{"compound": "CoEuGe3", "space_group": "I4mm, no. 107", "system": "Al replacing Ge (Al(Ge)) (6-fold site), site fraction 1/15", "method": "SevenNet-0 (machine-learned potential)", "substitution energy [eV]": -0.11}
{"compound": "V8W", "space_group": "I4/mmm", "method": "r²SCAN+SOC", "cell volume per atom [Å³/atom]": 13.5}
{"compound": "Mo2Ti", "space_group": "P-3m1, no. 164", "method": "GGA-PBEsol", "θD from the mean sound velocity [K]": 392.6}
{"compound": "pseudobrookite Ti2MgO5", "system": "Ru replacing Ti (Ru(Ti)), site fraction 1/12", "method": "HSE", "calculated largest energy gap near the Fermi level [eV]": 2.467, "calculated HOMO-LUMO energy gap ΔEHL [eV]": 2.467, "total magnetic moment per cell [μB]": 2, "experiment": "undoped Ti2MgO5 (Cmcm): band gap 3.6 eV (298 K)"}
{"compound": "Rh2UGe2(100) slab", "space_group": "P4/nmm, no. 129", "system": "thickness t = 8.3 Å", "method": "r²SCAN", "remark": "not the ground state", "work function Φ [eV]": 4.32}
{"compound": "Al2ZnSe3Te", "space_group": "P1, no. 1", "system": "neutral Al vacancy (V(Al)) (site 2 of 2), 35-atom supercell, elemental reference states", "method": "MACE-MPA-0 (machine-learned potential)", "formation enthalpy [eV]": 3.71}
{"compound": "PdMgSr(100) slab", "space_group": "Pnma, no. 62", "system": "thickness t = 15.0 Å", "method": "LDA", "remark": "doubtful", "density of electronic states g(E) within roughly 0.2 eV on either side of the Fermi level [states/eV per atom]": 0.493}
{"compound": "TiNiSb", "space_group": "F-43m", "system": "(110) surface, 10.4 Å film", "method": "HSE", "density of electronic states g(E) within roughly 0.2 eV on either side of the Fermi level [states/eV per atom]": 0.378}
{"compound": "ordered PbS0.5Se0.5", "space_group": "Cm, no. 8", "system": "As replacing S (As(S)) (site 3 of 3), 16.7% As doping", "method": "HSE", "remark": "doubtful: the k-mesh, or the interpolation on it, may be too coarse", "calculated largest energy gap near the Fermi level [eV]": 0.564, "experiment": "undoped PbS0.5Se0.5 (alloy, Fm-3m): band gap 0.33 eV (300 K)"}
{"compound": "Y4AsTe3(100) slab", "space_group": "I4/mmm, no. 139", "system": "thickness t = 12.0 Å", "method": "r²SCAN", "γ_surf [J m⁻²]": 0.44}
{"compound": "CdKFBr2", "space_group": "P2_1/m, no. 11", "method": "HSE", "average bond length from Br to its 2 closest atoms [Å]": 2.809}
{"compound": "PtCo2(100) slab", "space_group": "C2/m, no. 12", "system": "thickness t = 3.9 Å", "method": "r²SCAN", "γ_surf [J m⁻²]": 2.26}